Computed values

compound & space group & system & theory & remark & result & experiment \\
\hline
orthorhombic Sc2TiNbAg4 & Pmm2, orthorhombic & - & r2SCAN & - & density of electronic states g(E) within roughly 0.2 eV on either side of the Fermi level 0.952 states/eV per atom; near-E$_{F}$ spin polarization 8.01 %; largest local spin magnetic moment μ$_{spin}$ 1.270 Bohr magnetons & - \\
tantalum niobium nitride Ta$_{2}$Nb$_{3}$N$_{5}$ & C2/m, No. 12 & under 4 GPa & r2SCAN & - & density of electronic states g(E) within roughly 0.2 eV on either side of the Fermi level 0.334 states/eV per atom & - \\
iron rhodium nitride Fe$_{3}$RhN & Pm-3m, No. 221 & - & LDA & - & density of electronic states g(E) within roughly 0.2 eV on either side of the Fermi level 1.273 states/eV per atom; near-E$_{F}$ spin polarization -4.07 %; largest local spin magnetic moment μ$_{spin}$ 1.841 Bohr magnetons & - \\
intermetallic Cu$_{2}$AgIn & F-43m, No. 216 & using the Li$_{2}$AgIn cell parameters & LDA & - & density of electronic states g(E) within roughly 0.2 eV on either side of the Fermi level 0.289 states/eV per atom; ⟨v$_{F}$⟩ 12.29 10⁵ m/s & - \\
Al & Im-3m, No. 229 & - & PBE & - & density of electronic states g(E) within roughly 0.2 eV on either side of the Fermi level 0.433 states/eV per atom; energy relative to fcc 100.4 meV atom⁻¹ & - \\
titanium molybdenum nitride TiMoN & I4$_{1}$md, No. 109 & - & PBE & - & density of electronic states g(E) within roughly 0.2 eV on either side of the Fermi level 0.814 states/eV per atom & - \\
intermetallic RuPtPdNi & Pmmm, No. 47 & using the FePtPdNi cell parameters & PBEsol & - & density of electronic states g(E) within roughly 0.2 eV on either side of the Fermi level 1.519 states/eV per atom; largest local spin magnetic moment μ$_{spin}$ 0.000 Bohr magnetons & - \\
calcium lead ruthenium oxide CaPbRu$_{2}$O$_{6}$ & Imm2, No. 44 & - & PBE & - & density of electronic states g(E) within roughly 0.2 eV on either side of the Fermi level 0.620 states/eV per atom; near-E$_{F}$ spin polarization -30.85 %; largest local spin magnetic moment μ$_{spin}$ 1.131 Bohr magnetons & - \\
Ti & P6/mmm & - & LDA & - & density of electronic states g(E) within roughly 0.2 eV on either side of the Fermi level 0.982 states/eV per atom; ⟨v$_{F}$⟩ 2.425 10⁵ m/s; direction-averaged Drude plasma frequency 3.639 eV; in-plane Drude plasma frequency 3.634 eV; Drude plasma energy ħω_p along the c axis 3.648 eV; ρ$_{0λ}$ averaged over transport directions 11.80 10⁻¹⁶ Ω m² & Ti (P63/mmc): plasma energy = 2.52 eV (Drude fit by eye to infrared optical constants) \\
ZnSiN$_{2}$ & P-6m2, No. 187 & under 3 GPa & PBE+D3(BJ) & - & density of electronic states g(E) within roughly 0.2 eV on either side of the Fermi level 0.264 states/eV per atom; ⟨v$_{F}$⟩ 5.138 10⁵ m/s & - \\
intermetallic MnFePtPd & P4mm, No. 99 & using the MnFePtNi cell parameters & PBE & - & density of electronic states g(E) within roughly 0.2 eV on either side of the Fermi level 1.166 states/eV per atom; ⟨v$_{F}$⟩ 2.532 10⁵ m/s; near-E$_{F}$ spin polarization -71.44 %; largest local spin magnetic moment μ$_{spin}$ 3.648 Bohr magnetons & - \\
AgGaSSe & P3m1, No. 156 & - & PBE+D3 & - & density of electronic states g(E) within roughly 0.2 eV on either side of the Fermi level 0.401 states/eV per atom & - \\
strontium rhodium oxide Sr$_{2}$RhO$_{4}$ & I4/mmm, No. 139 & - & LAK & - & density of electronic states g(E) within roughly 0.2 eV on either side of the Fermi level 0.328 states/eV per atom; near-E$_{F}$ spin polarization -91.15 %; largest local spin magnetic moment μ$_{spin}$ 0.626 Bohr magnetons & - \\
HfZrCN & R3m, No. 160 & - & LAK & - & density of electronic states g(E) within roughly 0.2 eV on either side of the Fermi level 0.226 states/eV per atom & - \\
intermetallic Pt$_{4}$Zn$_{3}$Ga$_{3}$ & P2/m, No. 10 & biaxially strained by +2.4% in the (001) plane, cell otherwise fixed & PBE & - & density of electronic states g(E) within roughly 0.2 eV on either side of the Fermi level 0.381 states/eV per atom; energy relative to the unstrained structure 16.38 meV atom⁻¹; ⟨σ$_{∥}$⟩ (tension positive) 6.415 GPa & - \\
intermetallic FePtNi$_{3}$ & I4mm, No. 107 & - & PBEsol & - & density of electronic states g(E) within roughly 0.2 eV on either side of the Fermi level 1.317 states/eV per atom; near-E$_{F}$ spin polarization -68.71 %; largest local spin magnetic moment μ$_{spin}$ 2.789 Bohr magnetons & - \\
fcc Ni & - & uniaxial strain ε = +0.8% along [001] & PBE & - & density of electronic states g(E) within roughly 0.2 eV on either side of the Fermi level 1.551 states/eV per atom; ⟨v$_{F}$⟩ 3.010 10⁵ m/s; near-E$_{F}$ spin polarization -78.43 %; largest local spin magnetic moment μ$_{spin}$ 0.643 Bohr magnetons & unstrained Ni (fcc, Fm-3m): ordered moment = 0.6 μB (for Ni, 0 K, neutron diffraction) \\
TiHfGe$_{2}$Si$_{2}$ & C2, No. 5 & - & r2SCAN & - & density of electronic states g(E) within roughly 0.2 eV on either side of the Fermi level 0.326 states/eV per atom & - \\
Hg$_{4}$SeTe$_{3}$ & R-3m, No. 166 & using the Pb$_{4}$SeTe$_{3}$ cell parameters & PBE & doubtful & density of electronic states g(E) within roughly 0.2 eV on either side of the Fermi level 0.712 states/eV per atom & - \\
MoSi2-type TaNi$_{2}$ & - & - & PBE+SOC & - & density of electronic states g(E) within roughly 0.2 eV on either side of the Fermi level 0.479 states/eV per atom; ⟨v$_{F}$⟩ 3.842 10⁵ m/s & - \\
InAlO3 & Pm-3m & at 8 GPa & PBEsol & - & density of electronic states g(E) within roughly 0.2 eV on either side of the Fermi level 0.235 states/eV per atom & - \\
strontium palladium zinc germanide SrPdZnGe$_{2}$ & I-4m2, No. 119 & - & LDA (VWN) & - & density of electronic states g(E) within roughly 0.2 eV on either side of the Fermi level 0.348 states/eV per atom & - \\
PdNi$_{3}$GeSi$_{3}$ & Pm, No. 6 & - & PBE & - & density of electronic states g(E) within roughly 0.2 eV on either side of the Fermi level 0.306 states/eV per atom & - \\
C15 ZrW$_{2}$ & - & uniaxial strain ε = -1.2% along [111] & PBEsol & - & density of electronic states g(E) within roughly 0.2 eV on either side of the Fermi level 0.457 states/eV per atom; energy relative to the unstrained structure 2.209 meV atom⁻¹; σ$_{uniaxial}$ (tensile > 0) -3.138 GPa & - \\
NaCl-type HgTe & - & - & LDA & - & density of electronic states g(E) within roughly 0.2 eV on either side of the Fermi level 0.548 states/eV per atom; ⟨v$_{F}$⟩ 9.061 10⁵ m/s & - \\
intermetallic Pt$_{3}$Cd$_{3}$Sn$_{2}$ & Pm, No. 6 & uniaxial strain ε = +3% along [001] & PBE & - & density of electronic states g(E) within roughly 0.2 eV on either side of the Fermi level 0.334 states/eV per atom; energy relative to the unstrained structure 1.736 meV atom⁻¹; σ$_{uniaxial}$ (tensile > 0) 0.777 GPa & - \\
SnGeS2Te2 & Pm & at 1.5 GPa & PBE+D3(BJ) & - & density of electronic states g(E) within roughly 0.2 eV on either side of the Fermi level 0.418 states/eV per atom & - \\
perovskite SrCoO$_{3}$ & - & (001) in-plane biaxial strain of -3% & PBE & - & density of electronic states g(E) within roughly 0.2 eV on either side of the Fermi level 0.610 states/eV per atom; near-E$_{F}$ spin polarization -73.81 %; largest local spin magnetic moment μ$_{spin}$ 1.865 Bohr magnetons & SrCoO3 (cubic perovskite, Pm-3m): ordered moment = 2.5 μB (single crystal, for Co, high-pressure synthesis) \\
B2 NiTi & Pm-3m, No. 221 & - & PBE & - & density of electronic states g(E) within roughly 0.2 eV on either side of the Fermi level 1.414 states/eV per atom; ⟨v$_{F}$⟩ 3.347 10⁵ m/s & - \\
WC-type NbN & - & using the WN cell parameters & PBEsol & - & density of electronic states g(E) within roughly 0.2 eV on either side of the Fermi level 0.103 states/eV per atom & - \\
V3B2 & P4/mbm & - & TPSS & - & density of electronic states g(E) within roughly 0.2 eV on either side of the Fermi level 0.357 states/eV per atom & - \\
niobium oxide NbO$_{2}$ & Fm-3m, No. 225 & under 6 GPa & LAK & - & density of electronic states g(E) within roughly 0.2 eV on either side of the Fermi level 1.209 states/eV per atom; ⟨v$_{F}$⟩ 1.759 10⁵ m/s & - \\